Computed values

According to PET-MAD-S 1.6 (machine-learned potential), AgZn4 (C2/m) has a V/N of 14.8 Å³ per atom.
At the r²SCAN level, Ag3Sb (Pmmn) (+1.5% biaxial strain in the (010) plane) shows a V/N of 19.7 Å³ per atom. As measured, unstrained Ag3Sb (Pmmn) has a volume of 19.03 Å³/atom (diffraction).
According to rev-vdW-DF2, hafnium titanium indium nitride (HfTiInN) (P-3m1, trigonal) has a V/N of 15.5 Å³ per atom.
At the r²SCAN level, PbSnSSe (P2/m) (-1% uniaxial strain along [100]) shows a V/N of 26.9 Å³ per atom.
According to LDA, cesium molybdenum fluoride (Cs₂MoF₅) (P4/mmm, tetragonal) (-0.75% biaxial strain in the (001) plane) (remark: not the ground state) has a largest local magnetic moment (spin contribution) of 2.517 μ_B.
According to DD-RSH-CAM, RbPdO₆Br (P312, trigonal) has a calculated energy gap of 4.89 eV.
At the HSE06 level, MgCdS2 (I41/amd) shows a V/N of 19.0 Å³ per atom.
According to r2SCAN+rVV10, copper cobalt iridium sulfide (Cu₂CoIrS₄) (Pm, monoclinic) has an electron effective mass of 0.52 m0.
According to rev-vdW-DF2, Sr₂SCl₂ (P-3m1, trigonal) has a wavenumber of the lowest-lying optical phonon at the Brillouin zone centre (negative if imaginary) of 77.76 1/cm.
According to r2SCAN+SOC, Al₃NP₂ (C222, orthorhombic) has an electron effective mass of 0.25 m0.
At the PBEsol level, Hf₂SnGeO₈ (Cmmm, orthorhombic) shows a transverse wave speed cT in a polycrystalline solid of 3.625 km/s and a ΘD (elastic) of 532.0 K.
At the MACE-MPA-0 (machine-learned potential) level, the Mo-Cu-Ni compound MoCuNi₂ (I-4m2, tetragonal) shows an isotropic shear modulus μ (Hill approximation) of 81.91 GPa, an E_Hill of 218.2 GPa, a C11 of 271.4 GPa, a C12 of 187.9 GPa, a C13 of 174.3 GPa and a C33 of 336.8 GPa.
According to r²SCAN, Ti₂Au₂NiCuZn₂ (P-4m2, tetragonal) has an electronic DOS in a window of about ±0.2 eV centered on the Fermi energy of 0.632 states/eV per atom.
At the BEEF-vdW level, La2Ru3Pt (R-3m) shows an E_form of -0.44 eV atom⁻¹.
At the PBEsol level, the Y-Zn-Ga compound YZn₂Ga₂ (I4/mmm, tetragonal) (at 1.5 GPa) shows a wavenumber of the lowest-lying optical phonon at the Brillouin zone centre (negative if imaginary) of 78.86 1/cm.
According to r²SCAN, MoW2N6 (C222) (at 1.5 GPa) has a calculated minimum direct band gap of 1.192 eV.